Formula & Symmetry & Case & experimental value & Method & Remark & Result \\
\hline
AlN & F-43m & on the lattice of GaN & AlN (F-43m): highest zone-centre phonon = 646 cm⁻¹ (film, infrared spectroscopic ellipsometry) & PBEsol & without LO-TO splitting & top optical phonon 578 cm-1 \\
La$_{2}$CoTiO$_{6}$ & Fm$\bar{3}$m & - & - & rVV10+U & - & net moment 0.10 μB/atom \\
ordered Sn$_{0.25}$Ge$_{0.75}$Te & Pm & - & - & LAK & doubtful: it includes the strain energy of another functional's geometry & energy of formation 0.05 eV/atom \\
Sc$_{5}$InAlN$_{7}$ & Cm & - & - & PET-OMat-S (machine-learned potential) & without LO-TO splitting & top optical phonon 642 cm-1 \\
Fe$_{2}$PtPd & Cmmm & - & - & LDA & - & density of states within about 0.2 eV of the Fermi level 0.662 states/eV per atom; mean Fermi velocity 4.272 10⁵ m/s; spin polarisation near the Fermi level -46.58 %; largest spin moment on one atom 2.874 μB \\
Sr$_{2}$TiTaSe$_{6}$ & P4/mmm & - & - & PBE & - & spin polarisation near the Fermi level 10.25 %; largest spin moment on one atom 0.141 μB \\
GaScO$_{3}$ & Cm & - & - & MACE-MPA-0+D3(BJ) (machine-learned potential) & - & energy of formation -2.84 eV/atom \\
MgFeF$_{4}$ & Cmmm & -1.5% uniaxial deformation along [001] & - & rSCAN & - & volume 11.2 Å³/atom \\
ordered Zn$_{0.25}$Cd$_{0.75}$Te & P$\bar{4}$3m & - & - & PBE0@PBE & - & calculated band gap 2.34 eV \\
TiWO5 & Pmn21 & +4.5% shear strain between [010] and [001] & - & r2SCAN & - & energy relative to the unstrained cell 4.989 meV/atom; shear stress 2.682 GPa \\
TiGeSi$_{2}$O$_{8}$ & P3m1 & 10 GPa & - & PBEsol & - & volume 18.3 Å³/atom \\
cobalt tetraphosphide (CoP$_{4}$) & Immm & 12 GPa & - & PBE & - & density of states within about 0.2 eV of the Fermi level 0.472 states/eV per atom \\
Sn3CdO4 & P4mm & on the lattice of Sn3ZnO4 & - & rVV10 & - & calculated smallest direct gap 1.140 eV \\
β-Ge3N4 & P63/m & +1% biaxial strain in the (0001) plane, other dimensions held & - & r2SCAN & - & calculated band gap 2.34 eV \\
TaWSe$_{4}$ & C2/m & biaxial ε$_{∥}$ = +3%, (100) plane & - & PBE+D3(BJ) & doubtful & density of states within about 0.4 eV of the Fermi level 0.451 states/eV per atom \\
B2 VMn & - & - & - & PBEsol & doubtful & density of states within about 0.2 eV of the Fermi level 0.357 states/eV per atom \\
WO3 & Pm-3m & +2% biaxial strain in the (001) plane & unstrained WO3 (P21/c): volume = 13.22 Å³/atom (diffraction) & PET-OMAD-S (machine-learned potential) & - & volume 14.3 Å³/atom \\
cesium peroxide (CsO) & Immm & 4 GPa & CsO (Immm) at ambient pressure: volume = 26.11 Å³/atom (diffraction) & PET-MAD-S 1.6 (machine-learned potential) & - & volume 23.4 Å³/atom \\
Pb$_{4}$ZnSnTe$_{6}$ & P$\bar{3}$m1 & - & - & MACE-MPA-0 (machine-learned potential) & - & energy of formation -0.35 eV/atom \\
titanium aluminide (TiAl) & R$\bar{3}$m & - & - & MACE-MPA-0 (machine-learned potential) & - & energy relative to the P-6m2 structure 41.68 meV/atom \\
Co3Cu3Ni2 & Pmm2 & on the lattice of Co3Pd3Ni2 & - & LAK & - & density of states within about 0.2 eV of the Fermi level 0.716 states/eV per atom; spin polarisation near the Fermi level -62.49 %; largest spin moment on one atom 2.107 μB \\
D022 TaAl3 & I4/mmm & - & volume = 15.75 Å³/atom (293 K, diffraction) & RPBE & - & volume 16.3 Å³/atom \\
SrCo$_{4}$CrO$_{7}$ & Cmc2$_{1}$ & - & - & PBE+U & - & net moment 0.15 μB/atom \\
NaCl-type tin arsenide & - & - & - & r2SCAN+rVV10 & - & density of states within about 0.2 eV of the Fermi level 0.305 states/eV per atom; mean Fermi velocity 15.22 10⁵ m/s \\
Ni$_{2}$Cr$_{2}$O$_{7}$ & C2/m & - & - & PBE+U & - & net moment 0.55 μB/atom \\
Bi$_{2}$Os$_{2}$O$_{7}$ pyrochlore & - & biaxially strained by +1.5% in the (001) plane, cell otherwise fixed & - & r2SCAN & - & mean distance to the nearest neighbour 2.086 Å; shortest distance from Os to its first shell of neighbours 2.016 Å; longest distance from Os to its first shell of neighbours 2.023 Å \\
CoAg$_{2}$Cu$_{5}$ & P3m1 & -0.75% uniaxial deformation along [1$\bar{1}$00] & - & PBE & - & net moment 0.20 μB/atom \\
RbCuScN$_{2}$ & P$\bar{4}$m2 & - & - & PBE & - & density of states within about 0.2 eV of the Fermi level 0.530 states/eV per atom; spin polarisation near the Fermi level 21.83 %; largest spin moment on one atom 0.227 μB \\
Sn$_{2}$CGe & R3m & - & - & PBEsol & - & energy of formation 0.64 eV/atom \\
W$_{2}$MoO$_{9}$ & Cmmm & +1% uniaxial deformation along [100] & - & PBE & - & longest distance from Mo to its first shell of neighbours 1.914 Å; mean transverse strain -0.135 % \\
Ba$_{3}$Zr$_{2}$TiO$_{9}$ & P4/mmm & - & - & r2SCAN & - & mean electron mass 0.77 m_e \\
ordered Mg$_{0.8}$Zn$_{0.2}$O & R$\bar{3}$m & biaxial ε$_{∥}$ = -1.5%, (10$\bar{1}$0) plane & - & PBE & - & lattice constant a 3.028 Å; lattice constant c 36.38 Å; density 4.232 g/cm³; mean distance to the nearest neighbour 2.103 Å; shortest distance from Zn to its first shell of neighbours 2.131 Å; longest distance from Zn to its first shell of neighbours 2.178 Å \\